First-principles data

compound  symmetry  system  expt.  method  remark  result
zirconium titanate  I-4m2  neutral vacancy on the Zr sublattice (VZr), calculated in a cell of 30 atoms  -  DFT-PBE  -  net spin moment of the cell 4 μB
Al4Mg(010) surface  P-1  film thickness 9.4 Å  -  PET-OMAD-S (machine-learned potential)  doubtful  surface energy 0.98 J/m²
antifluorite potassium telluride  -  neutral vacancy on the K sublattice (VK), 24-atom simulation cell, K-rich chemical potentials  -  DFT-PBE  -  defect formation energy 2.61 eV
GeSnO4(010) surface  Cmmm  film thickness 9.8 Å  -  DFT-PBEsol  -  electron affinity 6.26 eV
InGa2As2Sb  P3m1  (11-20) surface, 8.4 Å film  -  DFT-PBEsol  -  mean distance to the nearest neighbour 2.515 Å; distance between the film's outermost nuclei 7.116 Å; shortest distance between two atoms 2.446 Å
Cu2O  Pn-3m  -  volume 12.96 Å³/atom (diffraction)  DFT-r2SCAN  -  volume 12.8 Å³ per atom
AgKSb2S4(100) surface  C2  film thickness 10.2 Å  -  PBE+D3  -  electron affinity 3.53 eV
Ga5As4Sb  R3m  -  -  SevenNet-0 (machine-learned potential)  without LO-TO splitting  top optical phonon 217 cm⁻¹
TiZrHfPb3O9  P3m1  -  -  WC  doubtful  mean electron mass 1.34 electron masses
Al5Ni4Co(110) surface  P4/mmm  film thickness 4.0 Å  -  DFT-PBEsol  -  calculated band gap 0.00 eV
alpha-PbO2-type SnO2  Pbcn  -  SnO2 (Pbcn): band gap 3.74 eV (film, optical transmission)  DFT-r2SCAN  -  calculated smallest direct gap 2.052 eV
calcium cyanamide(11-20) surface  R-3m  film thickness 7.4 Å  -  DFT-PBEsol  -  electron affinity 1.59 eV
FeMn2Si  Fm-3m  neutral Mn-on-Si antisite defect (MnSi), 32-atom cell, chemical potentials of the pure elements  -  DFT-PBEsol  not the ground state; doubtful  defect formation energy 1.61 eV
MnCoSr2O5  P4/mmm  -  -  WC  doubtful  density of states within about 0.4 eV of the Fermi level 0.488 states/eV per atom; spin polarisation near the Fermi level -59.93 %
NiCo3Si8  Pmmm  Fe dopant on a Co site (FeCo) (site 2 of 2), 1 out of 6  -  DFT (LDA)  -  substitution energy 0.45 eV
ZnPS3  C2/m  ultrathin sheet, 2-layer stack  -  HSE06@PBE  -  ionization potential 6.70 eV
B2Te5  I4/m  (100) surface, 3.8 Å film  -  revPBE  doubtful: the cell's symmetry or starting geometry may have kept it from a lower structure  work function 5.11 eV
Al3As2Sb  Imm2  -  -  AM05  -  calculated band gap 1.11 eV
indium monotelluride  R3m  neutral vacancy on the Te sublattice (VTe) (site 2 of 2), +1.2% biaxial (0001) strain, 28-atom supercell, In-rich conditions  -  DFT (LDA)  doubtful: it includes the strain energy of another functional's geometry  defect formation energy 1.79 eV
wurtzite aluminum nitride(10-10) surface  P6_3mc  film thickness 8.1 Å  AlN (P63mc): ionisation energy 9.5 eV (air-exposed epitaxial film, unchanged after sputter and anneal, synchrotron ARUPS)  HSE06@PBE  -  ionization potential 6.54 eV
sodium bismuth fluoride(11-20) surface  R-3m  film thickness 6.2 Å  -  DFT-PBE  -  surface energy 0.31 J/m²
TaN  P-6m2  (11-20) surface, 4.4 Å film  bulk TaN (ε, hexagonal, P-62m): band gap 0 eV (a metal, no gap)  DFT-r2SCAN  -  calculated band gap 0.00 eV
Si3CGe2  Cm  N dopant on a C site (NC) (site 1 of 2), 1 out of 6  -  DFT-r2SCAN  -  substitution energy -1.10 eV
BaSrZrTiO6  F-43m  -  -  PBE+U  -  volume 13.8 Å³ per atom
GaIn2P3(100) surface  Imm2  film thickness 4.0 Å  -  PBE+D3(BJ)  -  ionization potential 5.24 eV
Ge5SiN8  Pm  neutral interstitial H atom (H_i), calculated in a cell of 28 atoms  -  DFT-PBE  -  largest shift of a host atom 0.309 Å
4H-copper(10-10) surface  -  film thickness 6.7 Å  Cu (phase not stated): work function 4.65 eV (polycrystal or average over low-index faces)  rSCAN  -  work function 4.77 eV
GaIn3Sb4  Cm  -  -  PET-MAD-S 1.6 (machine-learned potential)  -  volume 33.4 Å³ per atom
layered TiLiO2(11-20) surface  -  film thickness 5.8 Å  -  DFT (LDA)  -  density of states within about 0.2 eV of the Fermi level 0.351 states/eV per atom
zinc silicon phosphide(11-20) surface  R3m  film thickness 7.6 Å  bulk ZnSiP2 (chalcopyrite, I-42d): band gap 2.07 eV  DFT-PBE  -  calculated band gap 0.55 eV
SnPbS2  Amm2  ultrathin sheet, 1-layer-thick film  -  r2SCAN+rVV10  doubtful  ionization potential 4.08 eV
AlInMgO4  Imma  -  -  DFT-PBEsol  -  lattice constant a 5.920 Å; lattice constant b 6.126 Å; lattice constant c 8.605 Å